Simulation summary

Crystal  Symmetry  Case  Functional  Remark  Result  experiment
monoclinic Ga2Al2PAs3  Cm, No. 8  -  PET-OMat-S+D3(BJ) (machine-learned potential)  -  formation enthalpy -0.38 eV per atom  -
Y2Sb  P4/nmm  -  hybrid DFT (HSE06)  without LO-TO splitting  highest-frequency Γ mode without LO–TO splitting 195 cm⁻¹  -
tetragonal Mo2VRh  P4/mmm, No. 123  -  rSCAN  -  V/N 14.6 Å3/atom  -
orthorhombic MgZn2SSe2  Cmc21, No. 36  -  PET-MAD-S 1.6 (machine-learned potential)  -  lowest zone-centre optic mode frequency (negative when imaginary) 60.70 cm⁻¹  -
rhombohedral La2Rh3Pt  R-3m, No. 166  -  DFT (r2SCAN)  -  phonon-limited in-plane resistivity ρab at 300 K 42.06 uOhm cm; phonon-limited resistivity along the c axis at 300 K 41.90 uOhm cm; e-ph coupling constant 0.428; conduction-electron mean free path at 300 K 4.197 nm  -
rhombohedral CsScSe2  R3m, No. 160  -  DFT (LDA)  doubtful: it includes the strain energy of another functional's geometry  formation enthalpy -1.62 eV per atom  -
trigonal AgScS2  P3m1, No. 156  fixed AgAlS2 cell  DFT (r2SCAN)  -  mean NN distance 2.416 angstrom; average distance from the Sc site to its 6 nearest neighbors 2.501 angstrom  -
tetragonal GaAl2P2As  I-4m2, No. 119  +3% axial strain in the [110] direction  DFT (r2SCAN)  -  average transverse strain -0.906 %  -
Janus SnSSe  -  +3% axial strain in the [11-20] direction  r2SCAN+D3(BJ)  -  theoretical energy band gap 0.99 eV  SnSSe (alloy, P-3m1): band gap 1.59 eV (nanostructure, diffuse reflectance)
trigonal Ti4SnS5Se5  P3m1, No. 156  -  r2SCAN+rVV10  -  mass density 4.446 g cm⁻³; mean NN distance 2.504 angstrom; a-axis length 3.539 angstrom; cell length c 29.80 angstrom; average distance from the Sn site to its 6 nearest neighbors 2.588 angstrom  -
tetragonal TaCo2B2  I4/mmm, No. 139  -1.5% isotropic strain within the (110) plane  hybrid DFT (HSE06)  -  theoretical energy band gap 0.00 eV  -
tetragonal Sr4Ag2N  I4/mmm, No. 139  -  DFT (r2SCAN)  -  V/N 30.8 Å3/atom  -
rhombohedral Zr2PdN  R3m, No. 160  -  DFT-PBEsol  -  electronic DOS in a window of about ±0.2 eV centered on the Fermi energy 0.650 states/eV per atom; mean carrier speed at the Fermi energy 2.978 10⁵ m/s; G_VRH 62.29 GPa; aggregate Young's modulus Y (VRH) 167.2 GPa; C11 255.6 GPa; C12 138.0 GPa  -
cubic ScHfIr2  Fm-3m, No. 225  -  DFT (r2SCAN)  -  electronic DOS in a window of about ±0.2 eV centered on the Fermi energy 0.745 states/eV per atom; mean carrier speed at the Fermi energy 5.100 10⁵ m/s; direction-averaged Drude plasma frequency 6.294 eV; bulk resistivity × MFP, directional mean 7.740 10⁻¹⁶ Ω m²  -
orthorhombic GeSiO4  Cmmm, No. 65  shear strain of +1.5% between the [001] and [100] directions  PBEsol0  -  theoretical smallest valence-to-conduction band gap at the same k-point 5.949 eV  -
cubic PdSi  Pm-3m, No. 221  -  LAK  -  electronic DOS in a window of about ±0.2 eV centered on the Fermi energy 0.339 states/eV per atom; mean carrier speed at the Fermi energy 9.244 10⁵ m/s  -
InSiTe3  P-31m  -2.4% uniaxial strain along [1-100], other dimensions held  MACE-MPA-0+D3(BJ) (machine-learned potential)  without LO-TO splitting  highest-frequency Γ mode without LO–TO splitting 496 cm⁻¹  -
In6NP4As  R3  +1% biaxial strain in the (0001) plane  DFT-PBEsol  -  lowest zone-centre optic mode frequency (negative when imaginary) 50.92 cm⁻¹  -
alpha-BeSO4  -  -  DFT-PBEsol  without LO-TO splitting  highest-frequency Γ mode without LO–TO splitting 1114 cm⁻¹  -
cubic Ta3PtN  Pm-3m, No. 221  -  DFT (LDA)  -  electronic DOS in a window of about ±0.2 eV centered on the Fermi energy 0.728 states/eV per atom  -
tetragonal SrPt3P  I4mm, No. 107  fixed CaPt3P cell  DFT (r2SCAN)  -  phonon-limited in-plane resistivity ρab at 300 K 62.86 uOhm cm; phonon-limited resistivity along the c axis at 300 K 30.47 uOhm cm; e-ph coupling constant 0.645; conduction-electron mean free path at 300 K 3.021 nm  -
monoclinic CsAuTeSe2  C2/c, No. 15  -  DFT-PBEsol  -  V/N 31.8 Å3/atom  -
triclinic Cd6S2Te3Se  P1, No. 1  fixed Hg6S2Te3Se cell  DFT (r2SCAN)  -  lowest zone-centre optic mode frequency (negative when imaginary) 34.23 cm⁻¹  -
monoclinic CaBiS2Cl  C2/m, No. 12  -  DFT-PBEsol  -  transverse wave speed cT in a polycrystalline solid 1.981 km s⁻¹; Debye temperature from elastic constants 222.4 K  -